Crystal, Symmetry, Case, measured, Functional, Remark, Result
Ag2Ga2SSe3, C2, +0.8% biaxial strain in the (001) plane, -, DFT-HSE06, -, first-shell Ga bond distance (max.) 2.427 Å; perpendicular strain ε⊥ along the (001) normal -0.877 %
Cs3Nb2BiO9, P-3m1, -, -, MACE-MPA-0 (machine-learned potential), -, modulus of rigidity (Hill average) 59.87 GPa; VRH-averaged elastic modulus E 134.2 GPa; elastic tensor component C11 140.1 GPa; elastic tensor component C12 19.63 GPa; elastic tensor component C13 15.87 GPa; elastic tensor component C33 147.3 GPa
Na2LiTlI4, Cmmm, (010) in-plane biaxial strain of +0.5%, -, DFT-PBEsol, -, mean atomic volume 33.2 A^3/atom
AlGa3P4, P3m1, -, -, GFN1-xTB (tight binding), without LO-TO splitting, maximum zone-center phonon frequency (no LO-TO splitting) 383 cm^-1
Ag3Au2Zn, P4/mmm, at the lattice parameters of Mg3Au2Zn, -, DFT-HSE06, -, calculated band gap 0.00 eV
TaNbWMo, I4/mmm, -, -, r²SCAN+SOC, -, mean atomic volume 16.7 A^3/atom
GaAl3As2PSb, Pm, -, -, DFT (LDA), -, formation energy -0.37 eV per atom
Nb2Co, I4/mcm, "(110) in-plane biaxial strain of +3%, no out-of-plane cell relaxation", -, PET-OMAD-S (machine-learned potential), without LO-TO splitting, maximum zone-center phonon frequency (no LO-TO splitting) 232 cm^-1
Ca2RhCuN, P4/mmm, -, -, DFT-PBEsol, -, formation energy -0.46 eV per atom
orthorhombic zinc monoarsenide, -, -2.4% axial strain in the [010] direction, -, DFT-PBEsol, -, strain energy 3.985 meV/atom; applied uniaxial stress (σ > 0 for tension) -2.786 GPa
LaAlGe, P-6m2, -, LaAlGe (I41md): volume 23.23 Å³/atom (diffraction), MS1, -, mean atomic volume 23.2 A^3/atom
CaMg, Cmmm, -, -, MEAM (force field), doubtful: the cell and its end members may not have kept one structure, mixing energy relative to Mg and Ca in the P63/mmc structure -80.89 meV/atom
YAuSTe, R-3m, -, -, PET-OMAD-S (machine-learned potential), -, mean atomic volume 24.6 A^3/atom
AgZnInS3, Cm, at the lattice parameters of AgCdInS3, -, DFT-PBEsol, without LO-TO splitting, maximum zone-center phonon frequency (no LO-TO splitting) 308 cm^-1
Sc3Sb2Se, P-3m1, on the lattice of Y3Sb2Se, -, DFT-HSE06, "doubtful: the k-mesh, or the interpolation on it, may be too coarse", N(E) within ~0.2 eV of EF 0.407 states/eV per atom
Ga2Al2P3Sb, C2, -, -, optB88-vdW, -, directionally averaged hole effective mass (harmonic mean) 0.235 m0
SrLa2Te2F4, I4/mmm, -, -, DFT-r2SCAN, -, mean atomic volume 21.3 A^3/atom
PbTe2, I4/mcm, -, -, DFT-r2SCAN, without LO-TO splitting, maximum zone-center phonon frequency (no LO-TO splitting) 180 cm^-1
BeTe, F-43m, -1.5% uniaxial strain along [001], -, TM, -, mean atomic volume 21.8 A^3/atom
HfTaWMo, Pm, at the lattice parameters of TiTaWMo, -, r²SCAN+rVV10, -, N(E) within ~0.2 eV of EF 0.862 states/eV per atom; mean carrier speed at the Fermi energy 4.841 10⁵ m/s
Sb3Te2, R-3m, -, -, DFT-r2SCAN, -, mean atomic volume 32.4 A^3/atom
CsRbAg2Te2, P-3m1, -, -, DFT-HSE06, -, calculated band gap 1.33 eV
ScPd2Ag, P4/mmm, -, -, DFT-r2SCAN, -, mean atomic volume 16.2 A^3/atom
YRu2AlSi, I4mm, -, -, DFT-PBEsol, -, N(E) within ~0.2 eV of EF 0.392 states/eV per atom; modulus of rigidity (Hill average) 48.13 GPa; VRH-averaged elastic modulus E 129.8 GPa; elastic tensor component C11 247.8 GPa; elastic tensor component C12 101.5 GPa; elastic tensor component C13 99.49 GPa
MgSiO3 post-perovskite, Cmcm, +1% uniaxial strain along [010], "unstrained MgSiO3 (enstatite, Pbca): static permittivity 8.23", DFT-r2SCAN, -, low-frequency dielectric constant 14.5
Ba4SbAs, P4/mmm, on the lattice of Sr4SbAs, -, HSE12, -, N(E) within ~0.2 eV of EF 0.339 states/eV per atom
NbSn3S2Se6, P3m1, -, -, rVV10, doubtful: it relaxed to a cell whose proportions differ from the given one's by over 8%, N(E) within ~0.4 eV of EF 0.538 states/eV per atom
HfZrS2Te2, Cm, -1% biaxial strain in the (100) plane, -, DFT (LDA), -, N(E) within ~0.2 eV of EF 0.143 states/eV per atom
AgTeF6, Fm-3m, (111) in-plane biaxial strain of +2.4%, -, DFT-PBEsol, -, mean atomic volume 19.8 A^3/atom
NaLi2Sb, R3m, -, -, DFT-HSE06, -, calculated Eg^dir 1.116 eV
Sr4SnTe5, I4/mmm, "+1.5% strain along [001], no Poisson relaxation", -, DFT-PBEsol, doubtful, "orientationally averaged electronic relative permittivity εr,∞ 10.68; long-wavelength index of refraction (isotropic average) 3.268"
AuInTe2, I-42d, -, -, DFT-HSE06, -, mean atomic volume 33.2 A^3/atom